DFT results

| Formula | Space group | System | Theory | Remark | Result | lab value |
|---|---|---|---|---|---|---|
| Ba2PtTe | Fm-3m | - | r2SCAN+rVV10 | - | density 7.63 g/cm³; energy above competing phases 201 meV/atom; cohesive energy 4.55 eV/atom | - |
| AlAs4CuSi2 | P-42c | - | Boltzmann equation in the hybrid HSE06 | - | ratio of the best direction's lattice thermal conductivity to the worst's at 300 K by the Boltzmann equation in HSE06 1.12; lattice thermal conductivity in its worst direction at 300 K by the Boltzmann equation in HSE06 25.08 W/(m K); mean width of the phonons, as a share of their frequency, at 300 K by the Boltzmann equation in HSE06 0.48 %; mean lattice thermal conductivity in HSE06 at 300 K 27.0 W/(m K) | - |
| PbSc2O4 | Pnma | - | B3LYP | - | calculated band gap 4.01 eV | - |
| magnesium acetylide (MgC2) | P4_2/mnm | - | DD-RSH-CAM | - | calculated excess of the least direct gap over the band gap by DD-RSH-CAM 0.11 eV | - |
| C2ScW | P6_3/mmc | - | r²SCAN | - | bulk modulus 269 GPa | - |
| As2Be3SiTe2 | P-4m2 | - | r²SCAN | - | density 4.63 g/cm³; energy above competing phases 19 meV/atom; cohesive energy 3.66 eV/atom | - |
| Cu8Mg3Sn | R3m | - | r²SCAN | - | volume 14.2 Å³ per atom | - |
| Al3Fe2LiRu6 (010) | Immm | - | r²SCAN | - | surface energy 2.32 J/m² | - |
| N2TaV | P-6m2 | - | r²SCAN | - | shear modulus 253 GPa; Young's modulus 611 GPa | - |
| AsK3LiNa2P17 | P1 | - | r²SCAN | - | shear modulus 7 GPa; Young's modulus 19 GPa | - |
| F4N2O2Zn | P2_1/c | - | r2SCAN+rVV10 | - | energy of formation -1.19 eV per atom | - |
| orthorhombic calcium hafnate | Pnma | - | r²SCAN | - | energy of formation -3.65 eV per atom | formation enthalpy -433 kcal/mol (298 K) |
| manganese selenide (MnSe) | P6_3/mmc | - | r²SCAN | - | largest atomic moment 4.35 μB; magnetisation 0.00 T; lead of parallel spins over the best other order -129 meV per magnetic atom | - |
| Al3Ca2Si5 | Pm | - | r²SCAN | - | shear modulus 37 GPa; Young's modulus 94 GPa | - |
| BaCaO12Sn2Te2 | P312 | - | r²SCAN | - | energy above competing phases -1 meV/atom | - |
| PbHfO3 | R-3 | - | r²SCAN | - | volume 17.4 Å³ per atom | PbHfO3 (Pbam): volume 14.12 Å³/atom (diffraction) |
| Sc3Se4 (111) | Cmmm | - | r²SCAN | - | surface energy 0.64 J/m² | - |
| Sc3B4Se | R-3m | - | PBEsol | - | bulk modulus 162 GPa | - |
| PbRaSr2Te4 | Cmmm | - | r2SCAN+rVV10 | - | density 5.99 g/cm³; energy above competing phases 31 meV/atom; cohesive energy 3.95 eV/atom | - |
| CsNa4Ba | F-43m | - | r²SCAN | - | density 1.92 g/cm³; energy above competing phases 44 meV/atom; cohesive energy 1.14 eV/atom; states at Fermi level 0.59 per eV per atom | - |
| GaI2SiY2 | P3m1 | - | r2SCAN, from the optical spectrum | - | plasma energy of the free electrons 3.29 eV | - |
| O4Pb3Th5 (104) | P4/mmm | - | r²SCAN | - | work function 3.25 eV | - |
| BMoO3 | R-3c | temperature: 300 | r2SCAN+U | without scattering by spins | lattice thermal conductivity in its best direction at 300 K by the Boltzmann equation in r2SCAN+U 39.14 W/(m K); mean lattice thermal conductivity with one isotope of each element at 300 K by the Boltzmann equation in r2SCAN+U 40.62 W/(m K); lattice thermal conductivity along a at 300 K by the Boltzmann equation in r2SCAN+U 39.14 W/(m K); lattice thermal conductivity along b at 300 K by the Boltzmann equation in r2SCAN+U 39.14 W/(m K); lattice thermal conductivity along c at 300 K by the Boltzmann equation in r2SCAN+U 34.44 W/(m K) | - |
| K8Al2O7 | P21/c | - | r²SCAN | - | net moment 0.00 μB per atom | - |
| Hf6Ni5Sb8 | I-4 | - | r²SCAN | - | shear modulus 67 GPa; Young's modulus 170 GPa | - |
| Na4NiO3 | Cc | - | r2SCAN+U | - | energy of formation -1.34 eV per atom | - |
| AuPS4Zn (112) | I-4 | - | r2SCAN+rVV10 | - | surface energy 0.46 J/m² | - |
| Ge3N2O3 | Cmc2_1 | wavelength: 248, thickness: 2000, diameter: 50, bias: 3, gap: HSE06, bands: hse06 | a photodiode's simulation (drift-diffusion, with HSE06's gap and carriers and r2SCAN's spectrum) | - | photodiode bandwidth 4.62 GHz; quantum efficiency at 248 nm 100 %; bandwidth-efficiency product 4.62 GHz; saturation current density 536.8 A/cm² | - |
| Ag2S3 | Fdd2 | - | r2SCAN+rVV10 | - | net moment 0.00 μB per atom | - |
| BaLaSbSe | R3m | - | HSE06 | - | calculated band gap 0.76 eV | - |
| HfMgN2 | R-3m | temperature: 300, carriers: holes, doping: 19 | AMSET in r2SCAN with spin-orbit coupling | - | mobility of holes at 300 K by AMSET 96 cm²/(V s); Seebeck coefficient with 10¹⁹ holes per cm³ at 300 K by AMSET 275 μV/K | - |
| alpha-magnesium bismuthide | P-3m1 | - | r²SCAN | - | volume 27.9 Å³ per atom | - |